Within r²SCAN, orthorhombic Ta3AlCN3 (Pmm2) is found to have a cell volume per atom of 10.3 Å3/atom.
Within MACE-MPA-0 (machine-learned potential), cubic TaNb3 (Fm-3m) is found to have a cell volume per atom of 18.3 Å3/atom.
Within r²SCAN, monoclinic Rb12IClBr10 (C2/m) is found to have a cell volume per atom of 35.5 Å3/atom.
monoclinic Pt6CoPdSi8 (Pm) was studied in SevenNet-0 (machine-learned potential), where its cell volume per atom equals 14.9 Å3/atom.
Within Buckingham (force field), rutile TiO2 (P42/mnm) is found to have a cell volume per atom of 10.1 Å3/atom. As measured, it has a volume of 10.40 Å³/atom (diffraction).
HfZrTi2O8 (Pm) was studied in GGA-PBE, where its cell volume per atom equals 18.8 Å3/atom.
Within GGA-PBEsol, monoclinic Pd6Pt2GeSi7 (Pm) is found to have a cell volume per atom of 14.8 Å3/atom.
orthorhombic AlGaZnO4 (Imma) was studied in r2SCAN+rVV10, where its cell volume per atom equals 9.8 Å3/atom.
Within GGA-PBEsol, monoclinic Ge3Sn3Si2 (Cm) is found to have a cell volume per atom of 26.2 Å3/atom.
Within GGA-PBEsol, K2Cd2O3 (P21/c) is found to have a cell volume per atom of 18.1 Å3/atom. In experiments on K2Cd2O3 (P21/c), the volume is 18.24 Å³/atom (diffraction).
Within SevenNet-l3i5 (machine-learned potential), rutile-type ZrO2 (P42/mnm) is found to have a cell volume per atom of 13.3 Å3/atom. In the lab, ZrO2 (P21/c) shows a volume of 11.73 Å³/atom (298 K, diffraction).
Within PET-OMat-S (machine-learned potential), β′-AgZn (Pm-3m) is found to have a cell volume per atom of 16.1 Å3/atom. When it is measured, the volume is 15.72 Å³/atom (diffraction).